First-principles data

tetragonal Cu1 Fe2 Ga1 Te4 (I-42m) by r2SCAN+rVV10 -> magnetic moment per atom 0.00 μ_B/atom
monoclinic N6 Ta3 Y1 (P21/m) by r2SCAN meta-GGA -> magnetic moment per atom 0.00 μ_B/atom
trigonal Al2 Se4 V1 (P-3m1) by r2SCAN+rVV10 -> magnetic moment per atom 0.00 μ_B/atom
ThFeAl4 (Cmcm) by r2SCAN meta-GGA -> magnetic moment per atom 0.00 μ_B/atom
Ti2As (I4/mmm) by r2SCAN meta-GGA -> magnetic moment per atom 0.00 μ_B/atom
monoclinic Cl6 Li3 Tl1 (C2/m) by r2SCAN meta-GGA -> magnetic moment per atom 0.00 μ_B/atom
orthorhombic Ba2 La2 Mg1 O8 Ti1 (Cmmm) by HSE06 hybrid DFT -> magnetic moment per atom 0.00 μ_B/atom
monoclinic Cr1 Rb2 Se3 (C2/c) by r2SCAN meta-GGA (remark: the magnetic order is undecided) -> magnetic moment per atom 0.33 μ_B/atom
Na2Sn2O3 (I213) by r2SCAN+rVV10 -> magnetic moment per atom 0.00 μ_B/atom
FeIrO4 (Cmmm) by r2SCAN meta-GGA -> magnetic moment per atom 0.52 μ_B/atom
Li2ZnSiTe4 (I-4) by r2SCAN+rVV10 -> magnetic moment per atom 0.00 μ_B/atom
orthorhombic Os1 Ti3 (Immm) by r2SCAN meta-GGA -> magnetic moment per atom 0.00 μ_B/atom
orthorhombic C1 Li1 N1 S1 (Pnma) by r2SCAN+rVV10 -> magnetic moment per atom 0.00 μ_B/atom
tetragonal In1 Ti2 Zn2 (I4/mmm) by r2SCAN meta-GGA -> magnetic moment per atom 0.00 μ_B/atom
tetragonal Ba1 Mn4 P4 Y1 (P4/mmm) by r2SCAN meta-GGA -> magnetic moment per atom 0.00 μ_B/atom
rhombohedral Ca3 Mo1 O6 (R-3) by r2SCAN meta-GGA -> magnetic moment per atom 0.00 μ_B/atom
hexagonal Ge1 Ni2 (P63/mmc) by r2SCAN meta-GGA -> magnetic moment per atom 0.00 μ_B/atom
SrBiFeTiO6 (R3) by r2SCAN+U -> magnetic moment per atom 0.00 μ_B/atom
Heusler Co2HfGa by r2SCAN meta-GGA -> magnetic moment per atom 0.00 μ_B/atom [measured: saturation moment per atom 0.15 μB]
orthorhombic Ba1 O1 S1 Zn1 (Cmcm) by r2SCANh -> magnetic moment per atom 0.00 μ_B/atom
Al5C3N (P63/mmc) by r2SCAN meta-GGA -> magnetic moment per atom 0.00 μ_B/atom
orthorhombic Ca1 Li1 O4 P1 (Cmcm) by r2SCAN meta-GGA -> magnetic moment per atom 0.00 μ_B/atom
triclinic O12 V2 Y5 (P-1) by r2SCAN+U -> magnetic moment per atom 0.00 μ_B/atom
orthorhombic Mo2 Os1 Ta3 (Cmmm) by r2SCAN meta-GGA -> magnetic moment per atom 0.00 μ_B/atom